At the PBEsol level, RbZnP [P6̄m2] shows a theoretical band gap of 0.69 eV.

According to PBEsol0, Zn₃S₂Te [P3m1] ((0001) in-plane biaxial strain of -1.5%) has a theoretical band gap of 1.78 eV.

According to PBEsol, CaGa₃Al [I4mm] (pressure: 2 GPa) has a theoretical band gap of 0.00 eV.

According to CAM-B3LYP, Sr2H4Se3S [Cm] has a theoretical band gap of 6.92 eV.

At the BLYP+U level, MgMoO4 [P21/c] shows a theoretical band gap of 4.81 eV. Experimentally, MgMoO4 (C2/m) has an optical gap of 4.97 eV (the energy at which the edge's Urbach tails converge, from 100 to 500 K, by optical absorption, on a single crystal).

At the HSE06 level, Ca₂CdPd₂ [C2/m] shows a theoretical band gap of 0.00 eV.

At the HSE12+SOC level, BaCu2AlS4 [I-42m] shows a theoretical band gap of 0.00 eV.

At the HSE06 level, ordered LuGaPSb₀.₅As₀.₅ [P2] (at the lattice parameters of In₂Ga₂P₂SbAs) shows a theoretical band gap of 0.93 eV.

At the HISS level, MgHg4Se4Te [I-4m2] shows a theoretical band gap of 0.56 eV.

According to B1WC, Ga₂Se₂Te [I4₁md] ((100) in-plane biaxial strain of +1.5%) has a theoretical band gap of 2.48 eV.

At the PBEsol level, PbSiO₄ [Cmmm] shows a theoretical band gap of 0.00 eV.

According to HSE06+D3(BJ), InGeS₃ [C2/m] ((001) in-plane biaxial strain of -1%) has a theoretical band gap of 1.64 eV.

According to r2SCAN, LaThN₂I [P2₁/m] (pressure: 3 GPa) has a theoretical band gap of 2.33 eV.

According to PBEsol, MnCo2Ge [Fm-3m] (at 2.5 GPa) has a theoretical band gap of 0.00 eV. Measurements on MnCo2Ge (L21 Heusler, Fm-3m) at ambient pressure find a band gap of 0 eV (metallic, no gap).

According to mBEEF, B3 beryllium sulfide ((110) in-plane biaxial strain of -2%) has a theoretical band gap of 3.63 eV. Measurements on unstrained BeS (F-43m) find a band gap of 5.5 eV.

At the HSE06 level, ordered Cd₀.₅Hg₀.₅S [I4̄2d] ((100) in-plane biaxial strain of +1.5%) shows a theoretical band gap of 1.13 eV.

According to LDA, ordered Ga₀.₂₅Sc₀.₇₅N [C2/m] has a theoretical band gap of 0.47 eV.

At the HISS level, titanium trisulfide [P2₁/m] shows a theoretical band gap of 1.47 eV. In experiments on it, the band gap is 1.3 eV.

According to MGGAC, SrRu₂O₆ [P3̄1m] has a theoretical band gap of 0.00 eV. In experiments on it, the band gap is 0.4 eV (single crystal, 10 K, Ru L3 RIXS).

According to HSE06, YAlWO₆ [P312] has a theoretical band gap of 4.54 eV.

According to HISS, AlSF [P3m1] has a theoretical band gap of 6.30 eV.

According to DD-r2SCANH, gadolinium pyrosilicate [C2/m] (pressure: 5 GPa) has a theoretical band gap of 7.76 eV.

At the HSE06 level, Rh2O3(II)-type indium oxide shows a theoretical band gap of 2.53 eV. As measured, In2O3 (bixbyite, Ia-3) has a band gap of 2.9 eV (direct).

At the B3LYP level, aluminum monoxycarbide [P4̄m2] shows a theoretical band gap of 2.56 eV.